Simulation summary

formula & space group & system & measured & functional & remark & result \\
\hline
Ta2NbPt3 & Pmma & (011) surface & - & r²SCAN & - & surface energy 2.5 J/m² \\
HfMnGe & P-62m & (11-21) surface & - & r²SCAN & on the HfGe side of (11−21), nearest to Hf & barrier to splitting adsorbed H2 in r2SCAN 0.45 eV; barrier to splitting gaseous H2 in r2SCAN 0.086 eV; transition-state energy for splitting H2 in r2SCAN 0.09 eV \\
CuAu-I ordered InGaAs2 & P-4m2 & - & Ga0.5In0.5As (alloy, F-43m): band gap = 0.81 eV, band gap = 0.75 eV & HSE & - & theoretical least direct gap 0.71 eV; theoretical band gap with spin-orbit coupling 0.58 eV \\
KAg2SbS4 & I-42m & (001) surface & - & r²SCAN & - & ionization energy 5.5 eV \\
CaNi6Zn6 & Immm & - & - & r²SCAN & - & density 7.59 g/cm³; energy above competing phases 37 meV/atom; cohesive energy 3.20 eV/atom; states at Fermi level 0.51 per eV per atom \\
MnIr7N16 & P1 & - & - & r²SCAN & - & formation energy 0.3 eV per atom \\
LiZn2AlSe4(101) surface & I-42m & - & - & r²SCAN & on (101), next to Li, Se and Zn & barrier to splitting gaseous H2 in r2SCAN 0.534 eV; barrier to splitting adsorbed H2 in r2SCAN 0.70 eV; transition-state energy for splitting H2 in r2SCAN 0.53 eV; energy of H2's fragments side by side in r2SCAN -0.01 eV \\
orthorhombic yttrium tungstate & Pbcn & - & - & r²SCAN & - & electron self-trapping energy 0.78 eV; depth of the self-trapped electron's level 2.18 eV \\
Ca5Ge2As6(110) surface & Pbam & - & - & r²SCAN & - & surface energy 0.7 J/m² \\
Na4CoO3 & Cc & - & volume = 14.67 Å³/atom (diffraction) & r2SCAN+U & - & volume 14 Å³ per atom \\
Co4GaGe3(01-12) surface & R3 & slab: large & - & r²SCAN & - & adsorption energy of F by r2SCAN -1.016 eV \\
CaCuSeF(102) surface & P4/nmm & - & - & r²SCAN & - & semilocal electron affinity 2.27 eV; semilocal ionisation energy 4.09 eV \\
Ti5Bi4 & I4/m & - & - & r²SCAN & - & formation energy -0.3 eV per atom \\
TiAuGa2 & P4/mmm & (101) surface & - & r²SCAN & - & surface energy 1.4 J/m² \\
Bi2Fe4O9 & Pbam & - & - & r2SCAN+rVV10 & - & shear modulus 45 GPa; Young's modulus 116 GPa \\
Ba5Ti2W2O15 & P-3m1 & - & - & HSE & - & theoretical least direct gap 3.68 eV \\
BaCd2O3 & Pmmn & neutral vacancy on the O sublattice, O-rich & - & r²SCAN & - & formation energy 3.3 eV \\
InSbS4 & P2/m & - & - & HSE & - & theoretical least direct gap 1.35 eV; theoretical band gap with spin-orbit coupling 0.99 eV \\
GdIr & Cmcm & - & - & r²SCAN & - & bulk modulus 107 GPa \\
MgZnSi2As4 & I-4 & - & - & HSE & - & formation energy -0.3 eV per atom \\
NbMo4Si3 & I4/mcm & - & - & r²SCAN & - & theoretical band gap 0.0 eV \\
FeAlTiO5 & Cm & - & - & r2SCAN+U & - & theoretical least direct gap 2.18 eV \\
chalcopyrite lithium indium diselenide & - & - & - & r2SCAN+rVV10 & - & volume 26 Å³ per atom \\
AuSb4Te7 & P-3m1 & - & - & r2SCAN+D4 & - & magnetic moment 0.0 μB per atom \\